Computed values

We ran LDA on a sheet of Janus SnSSe (space group P3m1) (2 layers) and found that its calculated band-gap energy is 0.69 eV. In the lab, SnSSe (alloy, P-3m1) shows a band gap of 1.59 eV (nanostructure, diffuse reflectance).

We ran PBEsol on ordered Ta0.25Nb0.75Ru(010) surface (space group Cmmm, #65) (17.8 Å film) and found that its density of states within about 0.2 eV of the Fermi energy is 0.846 states/eV per atom.

We ran PBE on a F dopant on an O site (FO) (site 5 of 6) in Mg2CdZn3O6 (space group P3m1, #156) (1 in 18) and found that its lattice constant a is 3.331 Å, its c-axis lattice parameter is 16.31 Å, its average distance from the impurity site to the 4 nearest atoms is 2.279 Å and its per-atom volume change ΔV/V_0 is 0.563 %.

When a freestanding sheet of 3R-molybdenum disulphide (2 layers) is calculated with HSE06@PBE (remark: doubtful), the IP is 5.66 eV. When MoS2 (2H monolayer, P63/mmc) is measured, the ionisation energy is 6.02 eV (monolayer, UPS).

When a freestanding sheet of TaMo3S8 is calculated with revPBE, the work function φ is 5.80 eV.

We ran PBEsol on ordered In0.5Ga0.25Al0.25Sb0.75As0.25 (space group Cm, #8) and found that its mean bond length at the Sb site for 4-fold coordination is 2.723 Å and its mean bond length at the As site for 4-fold coordination is 2.597 Å.

When YCN(010) surface (space group C2/m, #12) (3.7 Å film) is calculated with HSE06, the calculated direct band gap is 0.864 eV.

When Zr2Ti2NbN5(100) surface (space group C2/m, #12) (8.9 Å film) is calculated with r2SCAN (remark: doubtful: it includes the strain energy of another functional's geometry), the γ_surf is 2.65 J m⁻².

We ran SevenNet-0+D3(BJ) (machine-learned potential) on ordered YTa0.5Nb0.5O4 (space group P-1, #2) (remark: doubtful: the cell and its end members may not have kept one structure) and found that its alloy formation enthalpy from the P21/c parent compounds YNbO4 and YTaO4 is -0.025 meV/atom.

We ran PBEsol on neutral H at an interstitial site (H_{i}) in calcite-type nickel(II) carbonate (40-atom cell) (remark: doubtful) and found that its total magnetization of the cell is 0.045 Bohr magnetons and its maximum local spin moment is 1.474 Bohr magnetons.

When ordered Ta3Sn0.5Ge0.5 (space group Pm-3, #200) is calculated with LDA (remark: doubtful), the density of states within about 0.4 eV of the Fermi energy is 0.895 states/eV per atom.

When a Mn dopant on a Ta site (MnTa) in ordered Ta0.5Nb0.5C (space group R-3m, #166) (1 in 7) is calculated with r2SCAN, the substitution energy E_sub is 2.11 eV.